DFT-HSE06 gives orthorhombic RbZnIn2P3 in Ama2 a theoretical Eg of 1.14 eV.
r2SCAN+rVV10 predicts that NaCaSnBrCl4 in P21/c has an average volume per atom of 25.1 Å^3/atom.
DFT-r2SCAN gives a (100) slab of tetragonal ordered Mg0.2Cd0.8Cu in P4/m a surface energy of 1.05 J m-2.
Boltzmann equation in r2SCAN+U predicts that Cs2NiO2 in I4/mmm (temperature: 300) has a r2SCAN+U BTE mode-averaged phonon linewidth normalized by frequency at 300 K of 11.8 %.
DFT-r2SCAN gives a (001) slab of tetragonal Mn5SiB2 in I4/mcm a surface energy of 2.12 J m-2.
AMSET without the carriers' screening of phonons (r2SCAN's bands fitted to HSE06's, with spin-orbit coupling) predicts that rhombohedral NaLaSn3Te5 in R3m (temperature: 600, bands: hse06, carriers: electrons, doping: 19) has an AMSET-calculated electron mobility μe at 600 K of 11 cm2/V·s, a μe (AMSET, 600 K, second-best axis) of 16 cm2/V·s, a Fröhlich scattering fraction for electrons in the impurity-free crystal at 600 K of 89 %, an intrinsic electron–polar-phonon scattering rate at 600 K of 198.2 per ps, an AMSET carrier mobility at an n-type doping level of 10¹⁹ cm⁻³ and T = 600 K of 11 cm2/V·s and an electrical conductivity σ calculated with AMSET for 10¹⁹ cm⁻³ electron doping at 600 K of 18 S/cm.
r2SCAN+rVV10 predicts that orthorhombic NaMg2AlS4 in Pmn21 (temperature: 300, grain: 20) has a r2SCAN-BTE phonon thermal conductivity at 300 K, maximised over all directions of 6.38 W m-1 K-1, an isotopically pure average lattice thermal conductivity at 300 K (r2SCAN, BTE) of 5.75 W m-1 K-1, a fractional four-phonon contribution to the inverse lifetime of heat-carrying phonons at 300 K from Boltzmann transport theory at the r2SCAN level of 11.3 %, a phonon mean free path at 50% cumulative lattice thermal conductivity at 300 K (BTE, r2SCAN) of 72.2 nm, a r2SCAN phonon thermal conductivity in the a direction at 300 K from Boltzmann transport theory of 6.38 W m-1 K-1 and a lattice thermal cond. κ_latt ∥ b (T = 300 K, r2SCAN, Boltzmann eq.) of 5.03 W m-1 K-1.
r2SCANh gives orthorhombic CdZnSiSe4 in P222 an average volume per atom of 25.4 Å^3/atom.
DFT-r2SCAN gives cubic Ni3Ga4 in Ia-3d a current spin polarization P (majority minus minority) of 0.00 %, a lowest intraband plasma frequency over all polarization directions of 3.22 eV, a largest principal plasma frequency of 3.22 eV, a ρλ product of 21.1 10⁻¹⁶ Ω m², a resistivity–mean free path product along the most favorable axis of 21.1 10⁻¹⁶ Ω m² and a resistivity × electron MFP, worst axis of 21.1 10⁻¹⁶ Ω m².
r2SCAN+rVV10 gives orthorhombic ordered RbBr0.5Cl2.5 in Pmn21 a mass per unit volume of 3.01 g/cm3, a decomposition energy ΔEd (compound minus competing phases) of -7 meV atom⁻¹ and a cohesive energy per atom of 2.51 eV per atom.
DFT-r2SCAN gives monoclinic As2SeS2 in P21 (carriers: holes, per-atom: 0.1) a superconducting critical temperature Tc at a hole concentration of 0.1 per atom in r2SCAN of 8.3 K, a superconducting Tc from an anisotropic r2SCAN calculation at a hole concentration of 0.1 per atom of 8.8 K, an EPC constant λ at a p-type doping level of 0.1 holes/atom (r2SCAN) of 1.22 and an Allen–Dynes log-average phonon frequency (0.1 holes/atom, r2SCAN) of 7.6 meV.
Boltzmann equation in the hybrid HSE06 predicts that hexagonal VS in P63/mmc has a relative coherence contribution to the lattice thermal conductivity at 300 K (BTE, HSE06) of 1.00 % and an avg. phonon linewidth/frequency (300 K, BTE, HSE06) of 0.70 %.
Boltzmann equation in PET-OMat, on a structure that the potential relaxed and DFT didn't gives rhombohedral Mg3Ni2Mn3O8 in R-3m (temperature: 300) a phonon ⟨Γ/ω⟩ at 300 K (MLIP, BTE) of 2.28 %, a fractional contribution of the wave-like channel to κph at T = 300 K from the BTE using a machine-learning potential (MLP) of 8.15 %, a four-phonon scattering rate normalized to the total rate for heat-carrying phonons at 300 K (BTE with MLP force constants) of 8.0 % and a phonon mean free path at 50% cumulative lattice thermal conductivity at 300 K (BTE, machine-learning potential) of 35.6 nm.
r2SCAN+rVV10 predicts that orthorhombic Ga3Bi in Pbcm has a principal plasma energy ratio ħω_p,mid/ħω_p,max of 0.59, a planar-surface αs of 32 %, a visible light transmittance of a film 10 nm thick of 12 %, a plasmonic FOM (−Re ε/Im ε) at 633 nm of 0.22, a reflectivity R(λ = 633 nm) of 68 % and a polarization-dependent reflectance difference (633 nm) of 24 points.
Boltzmann equation in PET-MAD, on a structure that the potential relaxed and DFT didn't gives orthorhombic BaSi2O5 in Pnma (temperature: 300) a fractional contribution of the wave-like channel to κph at T = 300 K from the BTE using a machine-learning potential (MLP) of 13.87 %, a four-phonon scattering rate normalized to the total rate for heat-carrying phonons at 300 K (BTE with MLP force constants) of 12.3 %, a phonon mean free path at 50% cumulative lattice thermal conductivity at 300 K (BTE, machine-learning potential) of 4.1 nm, an a-axis lattice thermal conductivity at 300 K (BTE, machine-learned potential) of 1.66 W m-1 K-1, a MLIP-based phonon thermal conductivity in the b direction at 300 K from Boltzmann transport theory of 2.73 W m-1 K-1 and a lattice thermal conductivity along [001] at 300 K obtained by solving the BTE with MLIP force constants of 2.79 W m-1 K-1.
Boltzmann equation in r2SCAN+rVV10 gives Be7SnTe8 in P3m1 (temperature: 300) an average κL at 300 K (BTE, r2SCAN) of 11.52 W m-1 K-1, a lattice thermal conductivity along the least conductive direction at 300 K (dispersion-corrected r2SCAN) of 2.64 W m-1 K-1, a κL,max/κL,min (r2SCAN+vdW, 300 K) of 6.1, a mode-averaged phonon linewidth normalized by frequency at 300 K in r2SCAN with van der Waals corrections of 0.5 % and a wave-like tunneling fraction of the lattice thermal conductivity at 300 K from the Boltzmann transport equation with r2SCAN of 2.00 %.
DFT-HSE06 predicts that orthorhombic Sc5Pt2Au3PbSn2Bi2 in Imm2 has a magnetic moment of 0.00 μ_B/atom.
r2SCAN+rVV10 predicts that triclinic H2Se4O9 in P-1 has an average volume per atom of 13.8 Å^3/atom.
DFT-r2SCAN predicts that rhombohedral Sr6YGa(BO3)6 in R-3 has a modulus of elasticity in shear of 48 GPa and an E-modulus of 123 GPa.
DD-r2SCANH with spin-orbit coupling predicts that cubic Zn3NF3 in Pm-3m has a lowest direct band-to-band transition energy minus band gap in DD-r2SCANH of 1.55 eV.
r2SCAN with independent particles and HSE06's gap gives Zn2Al3SiAsTe7 in Pm (gap: HSE06, wavelength: 193, thickness: 500) a difference in optical absorption threshold between polarizations of 0.16 eV, an abs. coeff. (193 nm) of 156.66 per μm, a photovoltaic efficiency limit for an absorber thickness of 500 nm of 15.0 % and an electronic contribution to the relative permittivity at the independent-particle level of 7.93.
r2SCAN+rVV10 gives orthorhombic BaGe2PN5 in P212121 a theoretical smallest valence-to-conduction band separation at the same k-point of 2.87 eV.
DFT-r2SCAN gives orthorhombic Hf6MoZn5 in Cmmm a ΔHf of -0.25 eV per atom.
HSE06+D3 gives AgNO3 in R3c an average volume per atom of 13.0 Å^3/atom. When AgNO3 (Pbca) is measured, the volume is 12.97 Å³/atom (diffraction).
Boltzmann equation in PET-MAD, on a structure that the potential relaxed and DFT didn't gives rhombohedral Li4CuZnSnSb in R3m (temperature: 300) a fractional contribution of the wave-like channel to κph at T = 300 K from the BTE using a machine-learning potential (MLP) of 7.19 %, a four-phonon scattering rate normalized to the total rate for heat-carrying phonons at 300 K (BTE with MLP force constants) of 19.6 %, a phonon mean free path at 50% cumulative lattice thermal conductivity at 300 K (BTE, machine-learning potential) of 13.0 nm, an a-axis lattice thermal conductivity at 300 K (BTE, machine-learned potential) of 3.33 W m-1 K-1, a MLIP-based phonon thermal conductivity in the b direction at 300 K from Boltzmann transport theory of 3.33 W m-1 K-1 and a lattice thermal conductivity along [001] at 300 K obtained by solving the BTE with MLIP force constants of 3.38 W m-1 K-1.
DFT-HSE06 gives tetragonal ZnAl2SnSb4 in I-42m a theoretical smallest valence-to-conduction band separation at the same k-point of 1.16 eV.
DFT-r2SCAN predicts that hexagonal BN in P63/mmc has a theoretical smallest valence-to-conduction band separation at the same k-point of 4.43 eV. Measurements on BN (hexagonal (layered), P63/mmc) find a smallest direct gap of 6.42 eV (film, 300 K, photocurrent excitation spectroscopy).
DFT-PBEsol predicts that a (105) slab of tetragonal Mo3Tc4RuAl2 in P4/mmm has a surface energy of 2.82 J m-2.
ensemble Monte Carlo (on r2SCAN's valleys corrected by HSE06) predicts that hexagonal MgCdInAsSe2 in P63mc has an electron ⟨v⟩ over the first 50 nm travelled at F = 100 kV/cm of 4.42 10⁷ cm/s and an electron drift velocity at 100 kV/cm of 0.91 10⁷ cm/s.
AMSET without the carriers' screening of phonons (r2SCAN's bands fitted to HSE06's, with spin-orbit coupling) gives Pb3GeTe3S in R3m (temperature: 300, bands: hse06, carriers: holes, doping: 19) a hole mobility at 300 K (AMSET) of 56 cm2/V·s, a μh (AMSET, 300 K, second-best axis) of 69 cm2/V·s, a relative contribution of polar optical phonons to hole scattering in the pure crystal at 300 K of 88 %, an intrinsic hole–polar-phonon scattering rate at 300 K of 68.9 per ps, an AMSET-calculated mobility at 300 K for a hole concentration of 10¹⁹ cm⁻³ of 49 cm2/V·s and a σ (p = 10¹⁹ cm⁻³, 300 K, AMSET) of 79 S/cm.
DFT-r2SCAN gives YZrN2 in Fd-3m a photon-energy span of the optically clear window above the lowest-lying plasmon mode of 0.45 eV, a width of the spectral range with hyperbolic behavior of 0.00 eV, a metric chroma (C*) of 79, a lightness in CIE L*a*b* colour space of 78, a red–green coordinate a* of 20 and a CIE 1976 colour parameter b* of 77.
DFT-r2SCAN predicts that orthorhombic Mn2Fe3Ga3 in Cmmm has a mass per unit volume of 7.85 g/cm3, a decomposition energy ΔEd (compound minus competing phases) of 52 meV atom⁻¹, a cohesive energy per atom of 3.75 eV per atom and a N(EF) of 0.48 per eV per atom.